Calculated properties

Task: estimate the DFT-r2SCAN result for a (111)-oriented gamma′-TaCo3 surface (10.4 Å thick film).
Answer: calculated bandgap 0.00 eV

Q: What does DFT (LDA) give for a (11-20)-oriented 3R-LaCuO2 surface (7.7 Å thick film)?
A: The calculated bandgap is 2.07 eV.

Task: estimate the PBE+D3(BJ) result for a sheet of NbWS4 in Pmmn (1 layer).
Answer: calculated bandgap 0.00 eV

Task: estimate the PBE+D3 result for InAlAsBi in Cm.
Answer: calculated bandgap 0.00 eV

Task: estimate the DFT-r2SCAN result for the (11-20) facet of magnesium cadmium sulfide (MgCdS2) in P3m1 (8.1 Å thick film).
Answer: calculated bandgap 3.00 eV

Task: estimate the HSE06@PBE result for MoSeTe in Cm.
Answer: calculated bandgap 0.95 eV

Q: What does PBEsol0 give for a (100)-oriented tetragonal ZrOS surface in P4/nmm (14.4 Å thick film)?
A: The calculated bandgap is 2.78 eV.

Q: What does DFT-HSE06 give for a (100)-oriented intermetallic RuAl2 surface in I4/mmm (7.9 Å thick film)?
A: The calculated bandgap is 0.00 eV.
Experimentally, bulk RuAl2 (Fddd) has a band gap of 0.3 eV (polycrystal, 95% dense, Arrhenius fit of resistivity above 500 K).

Q: What does DFT-r2SCAN give for a (110)-oriented body-centered cubic Ta surface (14.1 Å thick film)?
A: The calculated bandgap is 0.00 eV.
In experiments on bulk Ta (Im-3m), the band gap is 0 eV (a metal, no gap).

Q: What does DFT-PBE give for the (010) facet of hafnium titanium nitride (Hf2TiN3) in Immm (4.5 Å thick film)?
A: The calculated bandgap is 0.00 eV.

Task: estimate the r²SCAN+rVV10 result for the (111) facet of ruthenium phosphide (Ru2P) in Fm-3m (12.7 Å thick film).
Answer: calculated bandgap 0.00 eV

Q: What does DFT-PBE give for the (110) facet of hafnium zirconium nitride (HfZr2N3) in I4/mmm (6.9 Å thick film)?
A: The calculated bandgap is 0.00 eV.

Task: estimate the DFT-r2SCAN result for a (10-10)-oriented film of manganese palladium germanide (MnPdGe) (≈10 Å thick, Pd → Pt substitution at the outermost Pd sites).
Answer: calculated bandgap 0.00 eV

Q: What does DFT-PBE give for zircon-type ScAsO4 in I41/amd?
A: The calculated bandgap is 3.51 eV.

Q: What does HSE06@PBE give for a (10-10)-oriented film of Al6C3SeS2 (thickness ≈ 10 Å, indexed as {11-20} in the underlying hexagonal cell, In substituted for the outermost Al)?
A: The calculated bandgap is 1.72 eV.

Q: What does DFT (LDA) give for GeSnO4 in Cmmm?
A: The calculated bandgap is 0.65 eV.

Task: estimate the DFT-PBEsol result for a (0001)-oriented intermetallic PaPt3 surface in P63/mmc (5.0 Å thick film).
Answer: calculated bandgap 0.00 eV

Task: estimate the HSE06@PBE result for a (110)-oriented SnSeS surface in Imma (13.5 Å thick film).
Answer: calculated bandgap 1.21 eV
In the lab, SnSeS (alloy, P-3m1) shows a band gap of 1.59 eV (nanostructure, diffuse reflectance).

Q: What does HSE03 give for chromium vanadium oxide (CrVO3) in R3c (remark: not the ground state)?
A: The calculated bandgap is 2.27 eV.

Q: What does DFT-r2SCAN give for intermetallic Zr2Au3In3 in P-4m2?
A: The calculated bandgap is 0.00 eV.

Q: What does RPBE give for iridium cobalt silicide (IrCoSi2) in P21?
A: The calculated bandgap is 0.00 eV.

Q: What does DFT-PBEsol give for a (11-20)-oriented trigonal LiNbO3 surface (10.1 Å thick film)?
A: The calculated bandgap is 3.12 eV.
Experiment gives bulk LiNbO3 (R3c) an optical gap of 3.78 eV (single crystal, indirect, non-reduced crystal, optical absorption).

Task: estimate the DFT (LDA) result for gallium aluminum antimonide (GaAlSb2) in Cm.
Answer: calculated bandgap 0.00 eV

Q: What does DFT-PBEsol give for indium gallium antimonide (InGaSb2) in P3m1?
A: The calculated bandgap is 0.00 eV.
In experiments on Ga0.5In0.5Sb (alloy, F-43m), the band gap is 0.34 eV.